{"compound": "Zr2AgSi", "space_group": "Cmcm", "method": "DFT (r2SCAN)", "computed band gap [eV]": 0.0}
{"compound": "Bi4Ir3O12", "space_group": "P21/c", "system": "treated as non-magnetic", "method": "r2SCAN+rVV10", "formation enthalpy [eV per atom]": -1.1}
{"compound": "Sc4PdPt", "space_group": "Pmc21", "method": "DFT (r2SCAN)", "cell volume per atom [Å³ per atom]": 20}
{"compound": "Ba3ScInN4", "space_group": "Pnna", "method": "r2SCAN+rVV10", "magnetic moment per atom [μ_B/atom]": 0.0}
{"compound": "Mn2Co", "space_group": "I4/mmm", "method": "DFT (r2SCAN)", "cell volume per atom [Å³ per atom]": 13}
{"compound": "BaTi3O7", "space_group": "R-3m", "method": "r2SCAN+U", "computed band gap [eV]": 2.4}
{"compound": "LiAl(CO3)2", "space_group": "R-3", "method": "DFT (r2SCAN)", "magnetic moment per atom [μ_B/atom]": 0.0}
{"compound": "Zr8N9", "space_group": "Cmcm", "method": "DFT (r2SCAN)", "magnetic moment per atom [μ_B/atom]": 0.0}
{"compound": "Mo2N", "space_group": "Fd-3m", "method": "DFT (r2SCAN)", "theoretical density [g/cm^3]": 9.52, "energy above the convex hull of competing phases [meV atom⁻¹]": 83, "cohesive energy of the solid [eV per atom]": 5.63, "DOS at EF [per eV per atom]": 0.57, "expt.": "Mo2N (fcc, Fm-3m): density 9.46 g/cm³"}
{"compound": "Sc3Co3Ge2As", "space_group": "P-62m", "method": "DFT (PBEsol)", "formation enthalpy [eV per atom]": -0.8}
{"compound": "Y6Fe3Ni", "space_group": "R-3m", "method": "DFT (r2SCAN)", "shear modulus [GPa]": 24, "Young's modulus (Y) [GPa]": 61}
{"compound": "Bi", "space_group": "P-3m1", "method": "r2SCAN+rVV10", "shear modulus [GPa]": 9, "Young's modulus (Y) [GPa]": 24, "expt.": "Bi (R-3m): shear modulus 12 GPa (cast), Young's modulus 32 GPa (in tension)"}
{"compound": "Ba3V2O7", "space_group": "I4/mmm", "method": "r2SCAN+U", "theoretical density [g/cm^3]": 6.17, "energy above the convex hull of competing phases [meV atom⁻¹]": 52}
{"compound": "FeF3", "space_group": "Pm-3m", "method": "r2SCAN+U", "maximum magnetic moment on an individual atom [Bohr magnetons]": 4.08, "μ0M [T]": 0.00, "min(E_non-FM) − EFM [meV per magnetic atom]": -175.4, "expt.": "FeF3 (Fd-3m): ordered moment 3.32 μB (for Fe, by neutron scattering); FeF3 (R-3c): saturation magnetisation 0.004 T (300 K, weak ferromagnetic moment)"}
{"compound": "CuNiRu2O6", "space_group": "R3", "method": "r2SCAN+U", "computed band gap [eV]": 0.0}
{"compound": "AuTaO4", "space_group": "I212121", "method": "DFT (r2SCAN)", "theoretical density [g/cm^3]": 9.18, "energy above the convex hull of competing phases [meV atom⁻¹]": 147, "cohesive energy of the solid [eV per atom]": 5.51}